With DFT-PBE, we obtain for hafnium at the scandium position (site 1 of 2) in ordered Sc₀.₆Al₀.₄N (space group R3̄m, #166) (16.7% Hf doping) a unit-cell parameter a of 3.086 Å, a lattice parameter c of 37.65 Å, an average distance from the impurity site to the 6 nearest atoms of 2.220 Å and a ΔV/V (per-atom volumes) of 0.371 %.

Calculations on CaMg₅O₁₂W₂ (space group P1̄, #2) with DFT-PBEsol yield a V/N of 10.9 A^3/atom.

With DFT-PBE, we obtain for a neutral Ge vacancy (next to 2 Ge and 2 Si) in Si3Ge2Sn (space group Imm2) (30-atom cell, from the pure elements) a formation energy E_f of 1.47 eV.

Calculations on aluminum at the tin position in ordered Sn₀.₂₅Si₀.₂₅Ge₀.₅ (space group P3m1, #156) (substituted fraction x = 1/9) with DFT-PBE yield a substitution energy of -0.28 eV.

With DFT (LDA), we obtain for a neutral Sc vacancy in ScAlO3 (space group R3c) (40-atom cell) a total magnetization of the cell of 3 μB and a maximum site-projected spin moment of 0.479 μB.

Calculations on HfS₃ (space group P2₁/m, #11) with PET-MAD-S 1.6 (machine-learned potential) (remark: doubtful: it includes the strain energy of another functional's geometry) yield an E_form of -1.40 eV/atom.

With DFT-PBE, we obtain for CdZnSn2O6 (space group R3) a hole effective mass (harmonic mean over directions) of 2.589 m0, a G_VRH of 35.65 GPa, a VRH-averaged elastic modulus E of 97.71 GPa, a second-order elastic constant C11 of 246.9 GPa, a second-order elastic constant C12 of 121.9 GPa and a second-order elastic constant C13 of 71.00 GPa.

With PBEsol+D3(BJ), we obtain for the (100) surface of CdZn4Se5 (space group I-4m2) (8.0 Å film) a theoretical Eg of 1.69 eV. Experiment gives Cd0.2Zn0.8Se (alloy, zincblende, F-43m) a band gap of 2.37 eV (film, 300 K, spectroscopic ellipsometry).